Relaxed structures from a DFT study of interstitial Pt in GaP (F-43m)

They can include metastable forms and reference structures, such as a clean host or a free molecule. Learned potentials proposed many of the starting structures, and made any amorphous part.

A periodic cell (Ga27P27Pt), relaxed in DD-RSH-CAM:
55
Lattice="-8.178 0 8.178 0 8.178 8.178 -8.178 8.178 0" pbc="T T T"
Ga -2.659 2.642 0.027
Ga -5.421 5.444 0.032
Ga -5.439 2.719 2.728
Ga -8.159 5.44 2.728
Ga -5.446 8.162 2.732
Ga -8.189 10.823 2.673
P -4.086 4.092 4.088
P -6.81 6.808 4.095
P -9.542 9.523 4.088
Ga -5.443 0.024 5.437
Ga -2.726 2.722 5.441
Ga -0.027 5.452 5.424
Ga -8.173 8.178 5.446
Ga -8.169 2.729 5.452
Ga -5.452 5.445 5.457
Ga -10.773 5.499 5.497
Ga -2.73 8.162 5.452
Ga -5.492 10.743 5.501
P -6.822 4.095 6.825
P -4.094 6.811 6.818
P -12.265 9.55 6.812
P -9.546 12.266 6.8
P -9.515 6.877 6.864
P -6.87 9.523 6.87
Ga -5.449 2.727 8.167
Ga -8.192 5.446 8.187
Ga -2.724 5.443 8.161
Ga -10.921 8.212 8.208
Ga -5.444 8.184 8.18
Ga -8.206 10.938 8.207
P -9.532 4.062 9.546
P -6.867 6.875 9.508
P -14.969 9.506 9.514
P -12.277 12.28 9.517
P -9.508 14.962 9.514
P -12.257 6.82 9.56
P -4.076 9.52 9.553
P -9.576 9.586 9.575
P -6.799 12.263 9.551
Ga -5.5 5.502 10.774
Ga -10.894 5.44 10.899
Ga -8.207 8.212 10.916
Ga -10.952 10.951 10.949
Ga -10.847 16.34 10.858
P -15.131 12.279 12.157
P -12.251 15.083 12.222
P -9.556 6.824 12.26
P -12.275 9.508 12.28
P -6.817 9.554 12.267
P -9.518 12.278 12.277
Pt -13.141 13.03 13.169
P -9.51 9.505 14.976
P -14.961 14.961 14.969
P -12.155 12.259 15.148
Ga -16.317 16.316 16.322

A periodic cell (Ga27P27Pt, charge +4), relaxed in DD-RSH-CAM:
55
Lattice="-8.178 0 8.178 0 8.178 8.178 -8.178 8.178 0" pbc="T T T"
Ga -0.091 0.083 0.032
Ga -2.712 2.704 0.015
Ga -5.366 5.391 0.121
Ga -2.69 0.085 2.628
Ga -0.091 2.696 2.638
Ga -5.433 2.755 2.733
Ga -2.756 5.427 2.738
Ga -8.144 5.45 2.765
Ga -5.45 8.151 2.765
P -4.091 4.079 4.11
P -6.8 6.799 4.11
P -9.532 9.521 4.135
Ga -5.427 0.256 5.43
Ga -2.741 2.732 5.442
Ga -0.259 5.434 5.421
Ga -8.172 2.757 5.474
Ga -10.795 5.399 5.536
Ga -5.449 5.444 5.459
Ga -8.146 8.152 5.46
Ga -2.751 8.158 5.473
Ga -5.376 10.792 5.534
P -6.798 4.083 6.817
P -9.505 6.824 6.841
P -4.091 6.789 6.815
P -6.821 9.504 6.838
P -12.207 9.54 6.895
P -9.54 12.204 6.877
Ga -5.475 2.741 8.178
Ga -8.171 5.427 8.156
Ga -2.744 5.464 8.169
Ga -10.859 8.145 8.225
Ga -5.436 8.158 8.156
Ga -8.13 10.875 8.218
P -9.561 4.107 9.526
P -6.861 6.84 9.492
P -4.126 9.543 9.528
P -12.243 6.827 9.581
P -14.953 9.518 9.557
P -9.527 9.536 9.564
P -12.213 12.209 9.552
P -6.817 12.257 9.57
P -9.532 14.932 9.55
Ga -5.468 5.459 10.668
Ga -8.166 8.178 10.915
Ga -10.87 10.881 10.959
P -9.593 6.841 12.218
P -6.845 9.592 12.238
P -12.247 9.504 12.264
P -14.929 12.119 12.332
P -9.515 12.26 12.27
P -12.146 14.943 12.335
Pt -14.131 14.113 13.169
P -9.553 9.542 14.956
P -12.244 12.242 15.015
P -14.927 14.935 15.14

A periodic cell (Ga27P27Pt, charge +3, net moment 1 μB), relaxed in DD-RSH-CAM:
55
Lattice="-8.178 0 8.178 0 8.178 8.178 -8.178 8.178 0" pbc="T T T"
Ga -2.719 2.722 0.009
Ga -5.398 5.398 0.101
Ga -2.686 0.111 2.651
Ga -5.437 2.747 2.738
Ga -0.06 2.718 2.666
Ga -2.746 5.432 2.736
Ga -8.152 5.451 2.76
Ga -5.449 8.152 2.757
P -4.088 4.082 4.106
P -6.799 6.798 4.108
P -9.521 9.536 4.128
Ga -5.439 0.218 5.441
Ga -2.742 2.724 5.443
Ga -8.17 2.747 5.472
Ga -10.808 5.402 5.512
Ga -5.447 5.441 5.46
Ga -0.231 5.473 5.5
Ga -8.152 8.15 5.459
Ga -2.751 8.162 5.468
Ga -5.391 10.805 5.522
P -6.803 4.083 6.82
P -9.51 6.813 6.834
P -4.087 6.789 6.819
P -6.821 9.505 6.835
P -12.214 9.52 6.878
P -9.555 12.188 6.877
Ga -8.248 0.109 8.214
Ga -5.469 2.726 8.168
Ga -8.171 5.431 8.164
Ga -2.734 5.46 8.179
Ga -10.866 8.134 8.221
Ga -5.438 8.16 8.158
Ga -8.134 10.87 8.221
P -9.554 4.102 9.532
P -6.842 6.831 9.5
P -4.121 9.551 9.524
P -12.215 12.188 9.537
P -12.255 6.812 9.574
P -14.959 9.533 9.565
P -9.525 9.523 9.562
P -6.819 12.252 9.577
P -9.531 14.956 9.551
Ga -5.4 5.487 10.682
Ga -8.167 8.16 10.919
Ga -10.867 10.871 10.953
P -9.587 6.83 12.244
P -6.843 9.574 12.242
P -12.254 9.51 12.267
P -14.948 12.128 12.322
P -9.512 12.251 12.27
P -12.13 14.942 12.28
Pt -14.126 14.106 13.149
P -9.561 9.549 14.962
P -12.255 12.253 15.007
P -14.989 14.933 15.138

A periodic cell (Ga27P27Pt, charge +2, net moment 2 μB), relaxed in DD-RSH-CAM:
55
Lattice="-8.178 0 8.178 0 8.178 8.178 -8.178 8.178 0" pbc="T T T"
Ga -5.467 5.461 0.016
Ga -2.69 2.699 0.055
Ga -5.424 2.698 2.788
Ga -2.719 5.456 2.766
Ga -10.886 8.161 2.772
Ga -8.176 10.927 2.754
P -4.075 4.086 4.113
P -6.692 6.815 4.136
P -9.558 9.578 4.098
Pt -8.692 5.939 4.986
Ga -8.146 2.649 5.513
Ga -5.379 5.426 5.52
Ga -2.717 8.164 5.471
Ga -8.154 8.383 5.49
Ga -10.903 10.927 5.481
Ga -5.46 10.906 5.465
Ga -8.184 13.624 5.474
P -6.823 4.092 6.832
P -12.298 9.562 6.801
P -9.534 12.263 6.841
P -4.065 6.821 6.855
P -6.756 9.551 6.907
P -9.514 6.822 6.978
Ga -5.469 2.731 8.189
Ga -5.414 8.149 8.244
Ga -10.996 8.256 8.214
Ga -8.196 10.907 8.202
Ga -10.901 13.618 8.185
Ga -8.176 16.341 8.178
Ga -8.136 5.423 8.282
P -15.034 9.56 9.538
P -12.297 12.285 9.539
P -9.566 15.007 9.528
P -9.547 4.089 9.586
P -12.274 6.79 9.563
P -6.805 6.823 9.594
P -9.537 9.528 9.563
P -4.065 9.53 9.59
P -6.767 12.211 9.56
Ga -8.177 13.612 10.732
Ga -13.624 8.253 10.842
Ga -10.994 10.875 10.844
Ga -8.188 8.166 10.943
Ga -13.653 13.618 10.933
P -9.539 6.808 12.297
P -12.276 9.528 12.302
P -6.811 9.518 12.286
P -9.534 12.119 12.287
P -14.995 12.264 12.302
P -12.31 15.007 12.269
Ga -11.11 13.609 13.654
Ga -13.657 16.345 13.658
P -9.55 9.514 15.025
P -14.999 14.976 15.01
P -12.278 12.213 15.07

A periodic cell (Ga27P27Pt, charge +2), relaxed in DD-RSH-CAM:
55
Lattice="-8.178 0 8.178 0 8.178 8.178 -8.178 8.178 0" pbc="T T T"
Ga -5.453 5.459 0.031
Ga -2.702 2.681 0.064
Ga -8.044 5.528 2.526
Ga -5.421 2.684 2.781
Ga -2.721 5.462 2.762
Ga -10.891 8.134 2.768
Ga -8.18 10.923 2.75
P -6.674 6.761 4.028
P -4.068 4.073 4.101
P -9.573 9.565 4.083
Pt -8.7 5.946 4.966
Ga -8.18 8.352 5.443
Ga -8.141 2.652 5.523
Ga -5.391 5.416 5.486
Ga -2.717 8.16 5.477
Ga -10.907 10.921 5.48
Ga -5.478 10.89 5.466
Ga -8.179 13.624 5.478
P -6.826 4.1 6.835
P -4.077 6.803 6.838
P -12.299 9.566 6.811
P -9.534 12.256 6.835
P -6.793 9.497 6.869
P -9.639 6.747 6.985
Ga -5.463 2.752 8.193
Ga -5.433 8.126 8.227
Ga -10.947 8.322 8.231
Ga -8.193 10.89 8.179
Ga -10.9 13.616 8.183
Ga -8.174 16.348 8.179
Ga -8.175 5.414 8.269
P -15.024 9.569 9.536
P -6.772 12.175 9.538
P -9.551 14.999 9.521
P -9.56 4.074 9.591
P -12.266 6.815 9.566
P -6.823 6.802 9.581
P -4.08 9.496 9.583
P -9.522 9.565 9.6
P -12.285 12.289 9.551
Ga -8.181 8.16 10.942
Ga -13.592 8.329 10.874
Ga -10.94 10.938 10.887
Ga -13.653 13.617 10.936
P -9.537 6.808 12.299
P -6.814 9.519 12.289
P -12.235 9.568 12.314
P -9.52 12.162 12.339
P -15 12.255 12.301
P -12.317 14.999 12.286
Ga -13.658 16.349 13.662
Ga -11.136 13.685 13.778
P -9.549 9.516 15.027
P -14.993 14.972 15.022
P -12.304 12.173 15.074

A periodic cell (Ga27P27Pt), relaxed in HSE06 with forces of up to 0.24 eV/Å left:
55
Lattice="-8.178 0 8.178 0 8.178 8.178 -8.178 8.178 0" pbc="T T T"
Ga -2.659 2.66 0.019
Ga -5.435 5.428 0.028
Ga -5.438 2.715 2.723
Ga -0.015 2.67 2.674
Ga -8.149 5.443 2.721
Ga -2.727 5.448 2.725
Ga -10.819 8.176 2.659
Ga -5.447 8.171 2.729
P -4.09 4.086 4.089
P -6.813 6.815 4.094
P -9.534 9.525 4.087
Ga -5.444 0.035 5.427
Ga -2.725 2.719 5.44
Ga -0.025 5.446 5.433
Ga -2.733 8.174 5.449
Ga -8.169 2.73 5.451
Ga -10.726 5.514 5.479
Ga -5.449 5.455 5.453
Ga -8.169 8.185 5.453
Ga -5.496 10.796 5.493
P -6.817 4.097 6.817
P -4.094 6.82 6.82
P -12.274 9.553 6.811
P -9.549 12.26 6.806
P -9.516 6.872 6.87
P -6.861 9.533 6.864
Ga -5.452 2.729 8.168
Ga -8.188 5.444 8.185
Ga -2.725 5.447 8.156
Ga -10.932 8.211 8.203
Ga -5.45 8.188 8.185
Ga -8.214 10.924 8.21
P -9.542 4.074 9.545
P -6.875 6.863 9.518
P -14.979 9.514 9.518
P -4.069 9.52 9.548
P -12.275 12.28 9.51
P -9.499 14.958 9.504
P -12.267 6.814 9.55
P -9.589 9.578 9.578
P -6.808 12.253 9.552
Ga -5.498 5.495 10.763
Ga -8.21 8.213 10.919
Ga -10.952 10.957 10.95
P -15.097 12.249 12.207
P -12.264 15.142 12.175
P -9.554 6.821 12.263
P -12.284 9.524 12.282
P -6.823 9.559 12.267
P -9.499 12.276 12.266
Pt -13.022 13.147 13.118
P -9.51 9.508 14.979
P -14.957 14.961 14.964
P -12.223 12.205 15.125
Ga -16.312 16.319 16.317

A periodic cell (Ga27P27Pt), relaxed in DD-RSH-CAM with forces of up to 0.26 eV/Å left:
55
Lattice="-8.178 0 8.178 0 8.178 8.178 -8.178 8.178 0" pbc="T T T"
Ga -2.658 2.646 0.026
Ga -5.418 5.435 0.027
Ga -5.436 2.711 2.727
Ga -0.022 2.656 2.67
Ga -8.141 5.439 2.722
Ga -2.729 5.443 2.727
Ga -10.822 8.162 2.661
Ga -5.448 8.172 2.733
P -4.091 4.084 4.093
P -6.811 6.816 4.099
P -9.539 9.523 4.084
Ga -5.44 0.031 5.428
Ga -2.725 2.717 5.442
Ga -2.736 8.174 5.448
Ga -8.172 2.73 5.451
Ga -5.454 5.448 5.457
Ga -10.748 5.509 5.492
Ga -8.168 8.19 5.452
Ga -5.485 10.798 5.49
P -6.826 4.097 6.823
P -4.097 6.818 6.815
P -12.272 9.553 6.813
P -9.545 12.263 6.8
P -9.517 6.883 6.871
P -6.852 9.54 6.858
Ga -5.456 2.729 8.168
Ga -8.194 5.449 8.186
Ga -2.726 5.446 8.152
Ga -10.928 8.217 8.21
Ga -5.446 8.191 8.18
Ga -8.206 10.932 8.204
P -9.542 4.073 9.546
P -6.877 6.877 9.51
P -14.979 9.509 9.514
P -12.28 12.284 9.509
P -6.794 12.254 9.546
P -9.495 14.952 9.503
P -12.263 6.821 9.559
P -4.069 9.517 9.551
P -9.581 9.592 9.575
Ga -5.514 5.491 10.763
Ga -8.216 8.216 10.918
Ga -10.951 10.964 10.947
P -15.11 12.254 12.182
P -12.253 15.117 12.191
P -9.561 6.823 12.262
P -12.278 9.526 12.276
P -6.823 9.555 12.266
P -9.505 12.284 12.27
Pt -13.074 13.129 13.139
Ga -8.203 5.45 13.6
P -9.508 9.505 14.978
P -14.953 14.958 14.96
P -12.176 12.233 15.13
Ga -16.309 16.312 16.313

A periodic cell (Ga27P27Pt, charge +1, atomic moments summing to 0.6 μB), relaxed in r2SCAN with forces of up to 0.11 eV/Å left:
55
Lattice="-8.178 0 8.178 0 8.178 8.178 -8.178 8.178 0" pbc="T T T"
Ga -5.447 2.695 2.751
P -6.675 6.807 4.006
P -4.085 4.079 4.073
P -9.564 9.571 4.062
Pt -8.726 6.021 4.94
Ga -2.737 2.741 5.441
Ga -5.423 5.43 5.448
Ga -0.014 5.447 5.445
Ga -2.74 8.164 5.437
Ga -8.102 8.357 5.369
Ga -5.472 10.883 5.436
P -6.853 4.094 6.788
P -4.093 6.802 6.808
P -6.796 9.521 6.848
P -12.306 9.558 6.77
P -9.544 12.252 6.805
P -9.642 6.729 6.967
Ga -5.485 2.744 8.136
Ga -2.739 5.438 8.149
Ga -0.021 8.165 8.148
Ga -8.19 5.417 8.231
Ga -5.446 8.138 8.197
Ga -10.95 8.267 8.152
Ga -8.202 10.894 8.165
Ga -2.724 10.856 8.213
Ga -5.464 13.632 8.176
P -12.267 6.815 9.519
P -9.553 9.542 9.536
P -15.035 9.562 9.492
P -6.795 12.205 9.525
P -12.297 12.269 9.505
P -9.567 14.993 9.495
P -9.564 4.065 9.557
P -6.827 6.795 9.55
P -4.092 9.496 9.57
Ga -8.123 13.662 10.724
Ga -13.609 8.284 10.806
Ga -10.956 10.905 10.841
Ga -8.191 2.741 10.893
Ga -5.48 5.432 10.895
Ga -10.91 5.458 10.9
Ga -8.196 8.169 10.893
Ga -10.895 16.313 10.933
P -9.547 6.808 12.261
P -12.265 9.541 12.255
P -6.832 9.515 12.259
P -15.007 12.25 12.271
P -9.59 12.156 12.284
P -12.32 14.979 12.256
Ga -5.486 8.163 13.619
Ga -8.193 10.846 13.64
Ga -11.111 13.59 13.678
P -9.567 9.513 14.992
P -12.316 12.175 15.046
P -15.005 14.973 14.989

A periodic cell (Ga27P27Pt, charge +1, atomic moments summing to 0.6 μB), relaxed in r2SCAN with forces of up to 0.14 eV/Å left:
55
Lattice="-8.178 0 8.178 0 8.178 8.178 -8.178 8.178 0" pbc="T T T"
Ga -5.459 5.467 0.027
Ga -2.616 0.055 2.606
Ga -5.434 2.739 2.716
Ga -8.149 5.455 2.712
P -4.082 4.101 4.076
P -6.81 6.818 4.084
P -9.518 9.555 4.075
Ga -5.45 0.067 5.443
Ga -8.156 2.733 5.445
Ga -2.721 2.742 5.431
Ga -5.446 5.46 5.441
Ga -10.728 5.55 5.387
Ga -8.185 8.17 5.433
Ga -0.045 5.484 5.45
Ga -5.466 10.706 5.514
P -6.808 4.101 6.803
P -4.091 6.823 6.804
P -12.252 9.563 6.808
P -9.544 12.27 6.802
P -9.529 6.85 6.863
P -6.878 9.501 6.865
Ga -5.444 2.742 8.147
Ga -2.71 5.464 8.135
Ga -10.825 2.704 8.164
Ga -8.169 5.441 8.171
Ga -10.927 8.211 8.197
Ga -5.441 8.18 8.174
Ga -8.208 10.934 8.199
P -9.531 4.091 9.535
P -12.26 6.817 9.542
P -6.864 6.863 9.524
P -14.953 9.524 9.506
P -4.076 9.556 9.513
P -12.247 12.279 9.485
P -6.809 12.265 9.54
P -9.494 14.974 9.491
P -9.572 9.574 9.561
Ga -5.349 5.606 10.699
Ga -8.159 2.69 10.817
Ga -10.9 5.458 10.896
Ga -13.622 8.166 10.898
Ga -8.208 8.22 10.918
Ga -10.94 10.947 10.928
P -6.81 9.564 12.246
P -9.495 12.266 12.247
P -12.198 15.145 12.242
P -9.553 6.829 12.253
P -12.261 9.503 12.262
P -15.137 12.203 12.304
Pt -13.111 13.05 13.025
Ga -10.898 8.172 13.623
P -9.51 9.527 14.963
P -14.965 14.991 14.962
P -12.284 12.221 15.091
Ga -8.133 8.176 16.311
